{"formula": "mullite-type BiMn₂O₅", "measured": "bulk modulus = 138 GPa (synchrotron powder XRD in diamond anvil cell)", "xc": "HSEsol", "bulk modulus K [GPa]": 159}
{"formula": "face-centered cubic Rh", "measured": "bulk modulus = 282 GPa (298 K)", "xc": "B3LYP", "bulk modulus K [GPa]": 249}
{"formula": "α-MoSi₂", "sg": "I4/mmm, tetragonal", "measured": "bulk modulus = 188.7 GPa (tetragonal, 298 K, sample density 5.966 g/cm3, about 95% dense)", "xc": "vdW-DF2", "bulk modulus K [GPa]": 161}
{"formula": "altaite (PbTe)", "measured": "bulk modulus = 41 GPa (cubic, 293 K, polycrystal average from single-crystal data)", "xc": "r²SCAN+D4", "bulk modulus K [GPa]": 40}